Calculated properties

We ran G0W0 from HSE06 on β-Mg2Si (single point on the r2SCAN geometry) and found that its calculated band gap is 0.88 eV. Measurements on it find a band gap of 0.77 eV (extrapolated to 0 K).